Task: estimate the DFT (PBEsol) result for Si3N2P2 in P21/m.
Answer: volume 14.3 Å3/atom

Q: What does PET-MAD-S 1.6 (machine-learned potential) give for Al3 In3 N5 P1 in P3m1, #156?
A: The volume is 14.3 Å3/atom.

Task: estimate the SevenNet-0+D3(BJ) (machine-learned potential) result for Al2AsP in R3m.
Answer: volume 21.4 Å3/atom

Q: What does PET-OMat-S (machine-learned potential) give for Ge4 Ni3 Pt1 in Pm, #6 (+1.5% biaxial strain parallel to (001))?
A: The volume is 14.7 Å3/atom.

Task: estimate the r2SCAN meta-GGA result for Al1 N3 Y2 in C2/m, #12.
Answer: volume 13.0 Å3/atom

Task: estimate the DFT (PBEsol) result for SrZn2PAs in P3m1.
Answer: volume 20.9 Å3/atom

Q: What does DFT (PBEsol) give for Ge1 N8 Sn5 in F-43m, #216?
A: The volume is 12.7 Å3/atom.

Task: estimate the SevenNet-l3i5+D3(BJ) (machine-learned potential) result for Bi2STe2 in R3m (at 4.5 GPa).
Answer: volume 28.0 Å3/atom
In the lab, Bi2STe2 (R-3m) at ambient pressure shows a volume of 32.48 Å³/atom (diffraction).

Q: What does rigid-ion Morse (force field) give for Ba1 O6 Sr1 Ti2 in P4mm, #99 (remark: doubtful)?
A: The volume is 12.4 Å3/atom.

Q: What does DFT (PBEsol) give for Nb2 O8 Ta1 W1 in Cmm2, #35?
A: The volume is 11.5 Å3/atom.

Q: What does DFT (PBE) give for Ti2PtNiSi4 in Pm?
A: The volume is 14.5 Å3/atom.

Q: What does r2SCAN+rVV10 give for NiFe in P-6m2?
A: The volume is 11.0 Å3/atom.
When NiFe (P4/mmm) is measured, the volume is 11.49 Å³/atom (diffraction).

Q: What does SevenNet-l3i5 (machine-learned potential) give for MnP-type NiSi (at 3 gigapascals)?
A: The volume is 12.0 Å3/atom.
In experiments on NiSi (Pnma) at ambient pressure, the volume is 12.09 Å³/atom (diffraction).

Task: estimate the WC result for wurtzite InP in P63mc, #186.
Answer: volume 25.9 Å3/atom
Experimentally, InP (F-43m) has a volume of 25.41 Å³/atom (diffraction).

Task: estimate the PBE+D3(BJ) result for B3 Ga1 N2 P2 in P21/m, #11.
Answer: volume 13.2 Å3/atom

Q: What does SevenNet-l3i5 (machine-learned potential) give for Al3 In1 O6 in Cm, #8?
A: The volume is 10.8 Å3/atom.